| crystal | space group | case | method | atomic volume [Å³/atom] | experimental value |
|---|---|---|---|---|---|
| CaGe₂ | No. 186 | +3% biaxial strain in the (0001) plane | PBEsol | 24.0 | - |
| In3As2Sb | I-4m2 | - | MACE-MPA-0 (machine-learned potential) | 31.8 | - |
| PbSi₃Ge₄ | No. 6 | - | PBE | 24.5 | - |
| rhombohedral Bi₂Se₃ | No. 166 | +2% biaxial strain in the (0001) plane | PBE+D3(BJ) | 28.7 | unstrained Bi2Se3 (R-3m): volume 28.38 Å³/atom (diffraction) |